DFT results

Within r²SCAN, Sm2OTeF2 (P6_3/m) is found to have a cell volume per atom of 18.5 A^3/atom.

NbSe2Br2 (C2/m) was studied in HSE06+D3, where its cell volume per atom equals 24.1 A^3/atom. In the lab, it shows a volume of 25.58 Å³/atom (293 K, diffraction).

Cd5Cu3Cs4Sb15 (R3) was studied in r²SCAN+rVV10, where its cell volume per atom equals 31.5 A^3/atom.

Within r²SCAN, Hg2Tm (P6/mmm) is found to have a cell volume per atom of 23.0 A^3/atom.

Within r²SCAN, beta-niobium subcarbide is found to have a cell volume per atom of 14.1 A^3/atom.

Within r²SCAN, Co3ScB2 (P6/mmm) is found to have a cell volume per atom of 10.1 A^3/atom. In experiments on Co3ScB2 (P6/mmm), the volume is 10.23 Å³/atom (diffraction).

Co2MgLuB8 (Amm2) was studied in r²SCAN, where its cell volume per atom equals 8.8 A^3/atom.

Within r²SCAN, SrCaPb4Sn2 (P4/mmm) is found to have a cell volume per atom of 29.6 A^3/atom.

Within r²SCAN+rVV10, Pb3CN2S2 (Cmc2_1) is found to have a cell volume per atom of 21.3 A^3/atom.

Cd3SCl4 (R3m) was studied in r²SCAN+D4, where its cell volume per atom equals 23.9 A^3/atom.

Within r²SCAN+rVV10, germanane (germanium monohydride) (P-3m1) is found to have a cell volume per atom of 17.1 A^3/atom.

In2ZrBr3Cl3 (Cm) was studied in r²SCAN+rVV10, where its cell volume per atom equals 29.3 A^3/atom.

Within r²SCAN, AlInCu4Mn2 (R-3m) is found to have a cell volume per atom of 13.8 A^3/atom.

Within GGA-PBEsol, Th3AlBr3 (Pm-3m) is found to have a cell volume per atom of 29.9 A^3/atom.

Within r²SCAN, Na3PO4 (tribasic sodium phosphate) (Pnma) is found to have a cell volume per atom of 12.1 A^3/atom.

NbSnCl7 (Cm) was studied in r²SCAN+rVV10, where its cell volume per atom equals 27.6 A^3/atom.

LiPtH (P4/mmm) was studied in r²SCAN, where its cell volume per atom equals 9.7 A^3/atom.

MgLi2TeBr2 (Cmc2_1) was studied in r²SCAN+rVV10, where its cell volume per atom equals 27.9 A^3/atom.

In2CaTe3 (Immm) was studied in r²SCAN+rVV10, where its cell volume per atom equals 30.9 A^3/atom.

Within r²SCAN, PdPtGa4 (P4/mmm) is found to have a cell volume per atom of 17.4 A^3/atom.

Tl2Sb2TeSe3 (Cm) was studied in r²SCAN, where its cell volume per atom equals 30.2 A^3/atom.

Zr3Sc2O9 (P-1) was studied in r²SCAN, where its cell volume per atom equals 11.6 A^3/atom.

PdLiNaSe2 (Cmc2_1) was studied in r²SCAN, where its cell volume per atom equals 21.2 A^3/atom.

MoO3·H2O (Ama2) was studied in r²SCAN+D4, where its cell volume per atom equals 10.9 A^3/atom.